1. Co2Sm3Ge3 in Cmcm, No. 63: PBEsol formation energy -0.71 eV/atom
2. Sc2LiO3 in C2/m, No. 12: r²SCAN formation energy -3.18 eV/atom
3. Al2GeO5 in Cmcm, No. 63: r²SCAN formation energy -2.70 eV/atom
4. CoCaF5 in C2/c, No. 15: r2SCAN+U formation energy -3.06 eV/atom
5. FeNi8 in P-31m: r²SCAN formation energy -0.04 eV/atom
6. Al3Th in P63/mmc, No. 194: r²SCAN formation energy -0.43 eV/atom [measured: formation enthalpy -26.7 kcal/mol (298 K)]
7. Ca3Cs2Br8 in C2/m, No. 12: r2SCAN+rVV10 formation energy -2.23 eV/atom
8. karrooite (MgTi2O5) in Cmcm: r2SCAN+U formation energy -3.27 eV/atom [measured: formation enthalpy -2509 kJ/mol (298 K, NIST-JANAF thermochemical tables)]
9. Bi2CaO6 in P-31m, No. 162: r²SCAN formation energy -1.47 eV/atom
10. Al3BC3 in P63/mmc, No. 194: r²SCAN formation energy -0.21 eV/atom
11. InBaO3 in Pm-3m, No. 221: r²SCAN formation energy -2.01 eV/atom
12. Mn3Co4Ge in I4/mmm: r²SCAN formation energy -0.19 eV/atom
13. BaLa2S4 in I-42d: HSE06 formation energy -2.40 eV/atom
14. KAg2Cl3 in P-3m1: r2SCAN+rVV10 formation energy -1.19 eV/atom
15. VNbO4 in P21/c, No. 14: r2SCAN+U formation energy -2.81 eV/atom
16. zincochromite (zinc chromite): HSE06 formation energy -2.21 eV/atom [measured: formation enthalpy -1539 kJ/mol (third-law analysis of published high-temperature equilibria)]